First-principles data

Nb2SnSe6 [No. 12]
functional: rVV10
heat of formation: -0.60 eV atom⁻¹

Al3AuO6 [No. 2]
functional: MACE-MPA-0 (machine-learned potential)
heat of formation: -2.32 eV atom⁻¹

gamma-lead tetragermanate, uniaxial [100] strain of +1.2%
functional: DFT-PBEsol
elastic strain energy: 0.683 meV/atom
uniaxial stress σ (positive in tension): 1.470 GPa

BaGa4O7 [No. 31], +0.5% biaxial strain parallel to (001)
functional: DFT-PBEsol
mean atomic volume: 14.3 Å3/atom

WRu2Ni3Al4 [No. 99]
functional: MS0
theoretical energy band gap: 0.00 eV

Fe3CoPtNi [P4mm]
functional: DFT-PBEsol
average DOS within approximately ±0.2 eV of the Fermi level: 0.970 states/eV per atom
spin polarization near the Fermi level: -63.81 %
largest local spin magnetic moment μ_spin: 2.745 Bohr magnetons

Bi2Sb2STe5 [No. 10], +1.5% biaxial strain parallel to (001)
functional: HSE06+D3
longest Bi–X distance (X = first-shell neighbor): 3.182 angstrom
lattice strain perpendicular to the (001) planes: -1.726 %

PdTi2Te4 [No. 12]
functional: DFT-r2SCAN
average DOS within approximately ±0.2 eV of the Fermi level: 0.514 states/eV per atom

MgCd2Zn4Te7 [No. 160], at 1 GPa
functional: DFT-HSE06
mean atomic volume: 30.7 Å3/atom

NdNiAl2 [No. 63], +2% strain along the [001] axis, no transverse cell relaxation
functional: DFT-PBEsol
average DOS within approximately ±0.2 eV of the Fermi level: 1.706 states/eV per atom
spin polarization near the Fermi level: 66.10 %
largest local spin magnetic moment μ_spin: 3.123 Bohr magnetons
uniaxial stress σ (positive in tension): 2.332 GPa

pavonite (AgBi3S5), +1.5% biaxial strain parallel to (100)
functional: DFT-r2SCAN
electron effective mass m*: 0.30 mₑ

rock-salt sodium fluoride, -0.8% biaxial strain parallel to (001)
functional: DFT-PBEsol
mean atomic volume: 12.2 Å3/atom
measured: unstrained NaF (Fm-3m): volume = 12.49 Å³/atom (341 K, diffraction)

Mg5Pd3 [No. 65]
functional: DFT-r2SCAN
heat of formation: -0.54 eV atom⁻¹

Sr2RuSe4 [No. 139]
functional: DFT-r2SCAN
average DOS within approximately ±0.2 eV of the Fermi level: 0.764 states/eV per atom

Ta2Se [No. 129]
functional: r²SCAN+D3(BJ)
lattice parameter a: 3.364 angstrom
cell length c: 9.903 angstrom
D_calc: 13.06 g/cc
average nearest-neighbor distance: 2.717 angstrom
shortest center-to-vertex distance in the Se coordination polyhedron: 2.664 angstrom
longest Se–X distance (X = first-shell neighbor): 2.830 angstrom
measured: a = 3.375, c = 9.832 Å

MgVF6 [No. 8]
functional: DFT-PBEsol
net magnetization: 0.12 μB per atom

CsMgAlP2 [No. 12]
functional: DFT-PBEsol
theoretical energy band gap: 1.52 eV

KRb3Li4Te4 [Fmm2]
functional: DFT-r2SCAN
theoretical energy band gap: 2.90 eV

MgNb2O5 [Cmcm]
functional: DFT-PBEsol
mean atomic volume: 12.3 Å3/atom

MoNbAs3 [No. 12], -1.6% biaxial strain parallel to (100)
functional: DFT-HSE06
theoretical energy band gap: 0.00 eV

Zr2FeIr2CoAl2 [No. 115], uniaxial [001] strain of +0.5%
functional: DFT-PBEsol
net magnetization: 0.09 μB per atom

Rb2SrF2I2 [No. 139]
functional: PBEsol+D3
reciprocal of the direction-averaged inverse hole effective mass: 0.970 mₑ
isotropic shear modulus μ (Hill approximation): 14.72 GPa
isotropic Young's modulus in the Voigt–Reuss–Hill (VRH) scheme: 36.89 GPa
single-crystal elastic constant C11: 58.97 GPa
single-crystal elastic constant C12: 23.69 GPa

Ta3W2Mo3 [No. 44]
functional: AM05
remark: doubtful: it includes the strain energy of another functional's geometry
heat of formation: -0.09 eV atom⁻¹

Na2Hg2CaBi2 [No. 166], -1% biaxial strain parallel to (0001)
functional: DFT-PBEsol
average DOS within approximately ±0.2 eV of the Fermi level: 0.360 states/eV per atom
elastic strain energy: 1.333 meV/atom
avg. in-plane stress (+ = tension): -0.658 GPa

LaAsO4 [I41/amd], on the lattice of LaVO4
functional: DFT-HSE06
average nearest-neighbor distance: 1.827 angstrom
mean distance d_avg of the 4 nearest atoms from the As site: 1.696 angstrom

Ti2Rh [No. 139], uniaxial [001] strain of +1.5%
functional: revTPSS
average DOS within approximately ±0.2 eV of the Fermi level: 0.455 states/eV per atom
Fermi velocity averaged over the Fermi surface: 4.213 10⁵ m/s

YNi4Cd [No. 216], -1% biaxial strain parallel to (001)
functional: DFT-r2SCAN
average DOS within approximately ±0.2 eV of the Fermi level: 0.655 states/eV per atom
elastic strain energy: 2.139 meV/atom
avg. in-plane stress (+ = tension): -2.304 GPa

Au5Zn4Ge [P4/mmm]
functional: DFT-r2SCAN
mean atomic volume: 16.2 Å3/atom

TiNiGeSi [No. 31]
functional: DFT-HSE06
remark: doubtful: it includes the strain energy of another functional's geometry
heat of formation: -0.43 eV atom⁻¹

LiNi2 [No. 74]
functional: DFT-PBEsol
heat of formation: 0.05 eV atom⁻¹

Cd4HgSe5 [No. 82]
functional: r²SCANh
theoretical lowest direct bandgap: 1.162 eV

Tm2PdPtBi2 [P-4m2]
functional: DFT-r2SCAN
remark: doubtful: the average over energy may be far from the value at the Fermi level itself, and can even change the other way
average DOS within approximately ±0.2 eV of the Fermi level: 1.120 states/eV per atom